First-principles data

formula, space group, case, method, remark, result, expt.
TaNbMo2P4, No. 25, -, DFT (PBEsol), -, volume 14.8 Å³ per atom, -
NbMoN2, No. 164, uniaxial strain ∥ [0001]: -1%, DFT-LDA, -, "density of states within about 0.2 eV of the Fermi level 0.371 states/eV per atom; energy relative to the unstrained cell 2.497 meV/atom; uniaxial stress, positive in tension -7.914 GPa", -
ZrAgZnC2, I-4m2, -, DFT (PBE), -, formation energy 0.46 eV per atom, -
GaAlAsSb, No. 156, -1% isotropic strain within the (0001) plane, DFT (PBEsol), -, volume 25.3 Å³ per atom, -
ZrNb3C4, No. 166, -, DFT (PBEsol), -, computed band gap 0.00 eV, -
AlVC2, No. 156, -, DFT (PBE), -, density of states within about 0.2 eV of the Fermi level 0.265 states/eV per atom, -
K2NiF4-type Sr2CrO4, -, -, DFT (PBEsol), not the ground state, largest spin moment on one atom 1.649 μB, -
Mo5CrN6, C2/m, "-3% biaxial strain in the (001) plane, other dimensions held", SevenNet-0 (machine-learned potential), -, "energy relative to the unstrained cell 42.35 meV/atom; mean in-plane stress, positive in tension -23.96 GPa", -
Ni2CuSn, No. 40, +1.2% isotropic strain within the (001) plane, DFT (PBEsol), -, volume 13.0 Å³ per atom, unstrained Ni2CuSn (Fm-3m): volume = 13.05 Å³/atom (diffraction)
IrCoGeSi, No. 4, uniaxial strain ∥ [001]: +1%, PET-OMat-S (machine-learned potential), -, volume 13.4 Å³ per atom, -
rock salt TiN, No. 225, -, LAK, -, bulk modulus 277 GPa, bulk modulus = 288 GPa (rock salt (B1))
CoCl2, -, "2D form, uniaxial strain ε_xx = -1.5%, x ∥ shortest lattice vector", DFT (PBE), -, largest spin moment on one atom 2.506 μB, -
Pd2CoNi, No. 225, at 6 GPa, SCAN, -, magnetic moment 0.87 μB per atom, -
In5Sn, No. 155, -, DFT (PBE), -, density 6.928 g/cm³; mean distance to the nearest neighbour 3.373 Å; lattice constant a 5.891 Å; lattice constant c 16.58 Å; mean distance from the In site to its 12 nearest neighbours 3.395 Å, -
NiAs-type CrTe, -, without spin polarization, DFT (PBEsol), doubtful, energy relative to the ferromagnetic start 280.7 meV per Cr atom, -
Ba2LaTaO6, No. 148, +1.5% isotropic strain within the (0001) plane, DFT (PBE), -, lowest optical phonon at the zone centre (negative if imaginary) 59.48 cm⁻¹, -
FeVO4, No. 22, -, DFT (PBE), -, formation energy -1.78 eV per atom, "FeVO4 (P-1): formation enthalpy = -277.72 kcal/mol, or -2.0072 eV/atom (298 K)"
LiCaAlSb2, No. 47, -, DFT (PBE), -, volume 33.6 Å³ per atom, -
ScGa3C, No. 221, -, PET-OMat-S (machine-learned potential), -, formation energy 0.50 eV per atom, -
NbTaCSi, Pmm2, -, DFT (PBEsol), without LO-TO splitting, highest zone-center phonon 592 cm⁻¹, -
CsGeI2Br, No. 5, -, DFT (PBE), -, volume 40.7 Å³ per atom, -
Sc2NbSbO8, No. 8, -, MACE-MPA-0 (machine-learned potential), -, volume 14.1 Å³ per atom, -
TiSe2, -, 2D form, DFT (r2SCAN), -, density of states within about 0.2 eV of the Fermi level 0.169 states/eV per atom; mean in-plane Young's modulus of the sheet 66.71 N/m, -
Pb2RuTaO6, No. 123, "+2% strain along the [001] axis, no transverse cell relaxation", DFT (PBEsol), -, mean distance to the nearest neighbour 2.133 Å; shortest distance from O to its first shell of neighbours 1.994 Å; longest distance from O to its first shell of neighbours 2.064 Å, -